Simulation summary

## ZnSc2S4 thiospinel
DFT-HSE06 results
calculated min. direct gap: 1.57 eV
calculated energy gap including spin-orbit interaction: 1.54 eV
measured: band gap = 2.07 eV (powder, diffuse reflectance)

## Ga2SeO6 (space group P42/mnm)
DFT-r2SCAN results
m* of holes parallel to the (001) plane: 1.5 m₀
hole mass parallel to the c-axis: 2.1 m₀